Calculated properties

Q: What does r2SCANh give for monoclinic PbRuO3 (P2_1/m) (P = 2 GPa)?
A: The calculated smallest direct gap is 1.162 eV.

Q: What does HSE12s give for Ti2RuNiSb2 (I-42d)?
A: The calculated smallest direct gap is 0.768 eV.

Q: What does PBEsol+D3(BJ) give for orthorhombic Al4GaNP4 (Imm2) (uniaxially strained by +2% along [001], zero transverse strain)?
A: The calculated smallest direct gap is 0.583 eV.

Task: estimate the BEEF-vdW result for C4H20Cl6Ir2O6 (P-1) (-1.5% uniaxial strain along [100]).
Answer: calculated smallest direct gap 2.170 eV

In experiments on unstrained SrCu2O2 (I41/amd), the band gap is 3.3 eV.
Task: estimate the PBEsol result for tetragonal SrCu2O2 (I4_1/amd) (+3% (100) biaxial strain).
Answer: calculated smallest direct gap 1.661 eV

Task: estimate the PBEsol result for wolframite-type GaTaO4 (P2/c).
Answer: calculated smallest direct gap 3.606 eV

Q: What does r²SCAN give for monoclinic SrPb5Te6 (C2/m) (-3% (001) biaxial strain)?
A: The calculated smallest direct gap is 1.261 eV.

As measured, GaP0.5As0.5 (alloy, F-43m) has a smallest direct gap of 2.04 eV (polycrystal, 1e+17 carriers per cm³, 300 K, electroreflectance).
Task: estimate the HSE06@PBE result for CuPt-ordered Ga2PAs.
Answer: calculated smallest direct gap 1.782 eV

Q: What does r2SCAN0 give for tetragonal CTe2 (P4_2/mnm)?
A: The calculated smallest direct gap is 3.118 eV.

Measurements on unstrained SiO2 (P42/mnm) find an optical gap of 8.75 eV (single crystal, 290 K, optical absorption threshold).
Task: estimate the r²SCAN result for coesite (SiO2) (C2/c) (+1% biaxial strain in the (100) plane).
Answer: calculated smallest direct gap 6.560 eV

Task: estimate the PBEsol result for cubic Pb2TiSnO6 (Fm-3m).
Answer: calculated smallest direct gap 2.571 eV

Q: What does SCAN give for Na3TaF8 (C2/c)?
A: The calculated smallest direct gap is 5.538 eV.